{"formula": "MAX-phase Hf2AlC", "xc": "GGA-PBEsol", "atomic volume [Å³/atom]": 16.3}
{"formula": "Ba2Zr2O5", "sg": "P4/mmm", "xc": "r²SCAN", "atomic volume [Å³/atom]": 16.3}
{"formula": "tetragonal TlInSe2", "sg": "I4/mcm, #140", "expt.": "volume = 27.90 Å³/atom (diffraction)", "xc": "r2SCAN+rVV10", "atomic volume [Å³/atom]": 27.9}
{"formula": "Ga4SnSb2Se", "sg": "I-42m, #121", "xc": "r2SCAN+rVV10", "atomic volume [Å³/atom]": 27.5}
{"formula": "beta-HgS", "expt.": "volume = 25.05 Å³/atom (diffraction)", "xc": "HSEsol", "atomic volume [Å³/atom]": 25.0}
{"formula": "Bi7WAs8S24", "sg": "P1, #1", "xc": "r2SCAN+rVV10", "atomic volume [Å³/atom]": 23.6}
{"formula": "Ag2ZnSiSe4", "sg": "Pmn21", "xc": "HSE06", "atomic volume [Å³/atom]": 24.4}
{"formula": "Mg4CdS5", "sg": "R3m, #160", "xc": "r²SCAN", "atomic volume [Å³/atom]": 23.2}
{"formula": "HgCd2Te3", "sg": "Cc", "xc": "HSE06+D3", "atomic volume [Å³/atom]": 33.5}
{"formula": "Ba3Sn2", "sg": "R-3, #148", "xc": "r²SCAN", "atomic volume [Å³/atom]": 45.4}
{"formula": "Y2AuZn16", "sg": "R3m, #160", "xc": "r²SCAN", "atomic volume [Å³/atom]": 15.6}
{"formula": "Sr2Bi3", "sg": "Pnna", "expt.": "volume = 35.03 Å³/atom (diffraction)", "xc": "r²SCAN", "atomic volume [Å³/atom]": 35.8}